formula & symmetry & case & observed & theory & compression modulus [GPa] \\
\hline
γ-Ni31Si12 & - & - & - & PBE+D3 & 219 \\
chalcopyrite-type ZnGeP2 & - & - & bulk modulus 79 GPa (energy-dispersive x-ray diffraction in a diamond anvil cell) & revPBE, under hydrostatic pressure & 70 \\
stibnite Sb2S3 & Pnma & - & bulk modulus 26.9 GPa (pressure-volume equation of state) & revPBE+D3, Reuss's bound, as under hydrostatic pressure & 38 \\
Cr & No. 229 & - & bulk modulus 160.2 GPa & vdW-DF3-opt2 & 222 \\
α-quartz-type GaAsO4 & No. 152 & - & - & LDA, Reuss's bound, as under hydrostatic pressure & 36 \\
CsSCN & Pnma & - & bulk modulus 13.2 GPa (adiabatic) & LDA, Reuss's bound, as under hydrostatic pressure & 19 \\
ZnAl2O4 spinel & Fd-3m & - & bulk modulus 208.5 GPa (gahnite, adiabatic, Brillouin scattering) & r2SCANh & 218 \\
AlTi4N3 & P63/mmc & - & bulk modulus 216 GPa (MAX phase) & HSE06+D3 & 243 \\
δ-MoN & No. 186 & - & bulk modulus 335 GPa (hexagonal delta, powder, synchrotron XRD in diamond-anvil cell) & PBE+U, Reuss's bound, as under hydrostatic pressure & 204 \\
rock-salt CsH & - & - & bulk modulus 8 GPa (powder, high-pressure X-ray diffraction) & PBE0 & 10 \\
CsCl-type CsI & No. 221 & - & bulk modulus 12.5 GPa (CsCl type, 300 K, adiabatic, from measured single-crystal constants, ultrasonic pulse) & DFT-HSE06 & 10 \\
SnNb2C MAX phase & No. 194 & - & bulk modulus 180 GPa (MAX phase) & LAK & 156 \\
Ni2YB2C & No. 139 & - & bulk modulus 201.6 GPa (single crystal, 77 K, from ultrasonic single-crystal elastic constants) & PBE0 & 195 \\
Cd2SiO4 & Fddd & - & bulk modulus 119.2 GPa (single crystal, 298 K, single-crystal X-ray diffraction in a diamond-anvil cell to 9.51 GPa) & r2SCAN+rVV10, Reuss's bound, as under hydrostatic pressure & 128 \\
orthorhombic VInO4 & - & - & bulk modulus 69 GPa (powder, synchrotron X-ray diffraction in a diamond-anvil cell) & rev-vdW-DF2, Reuss's bound, as under hydrostatic pressure & 73 \\
cubic SnNb3 & - & - & bulk modulus 154 GPa (300 K) & PET-OMat, Reuss's bound at 300 K, on a structure that the potential relaxed and DFT didn't & 141 \\
MgFe2O4 & Imma & - & MgFe2O4 (spinel, Fd-3m): bulk modulus 170.5 GPa (300 K, powder XRD equation of state) & r2SCAN0 & 199 \\
bcc Mo & - & geometry optimized with r2SCAN & bulk modulus 262.6 GPa (bcc, 298 K) & RPA & 265 \\
layered perovskite Sr2RuO4 & I4/mmm & - & - & AM05 & 147 \\
dioptase (CuSiO3·H2O) & - & - & - & RPBE & 80 \\
MgBaF4 & No. 36 & - & bulk modulus 60.65 GPa (orthorhombic, 293 K, adiabatic, Hill average of single-crystal constants, ultrasonic pulse) & HSEsol, Reuss's bound, as under hydrostatic pressure & 60 \\
monoclinic Cu2GeS3 & Cc & - & - & BEEF-vdW & 64 \\
orthorhombic GaLaO3 & - & - & bulk modulus 165 GPa (second-order Birch-Murnaghan fit to published V-P data) & DFT-r2SCAN & 180 \\
BN & No. 216 & - & bulk modulus 381 GPa (zincblende, single crystal, Brillouin scattering) & BLYP & 355 \\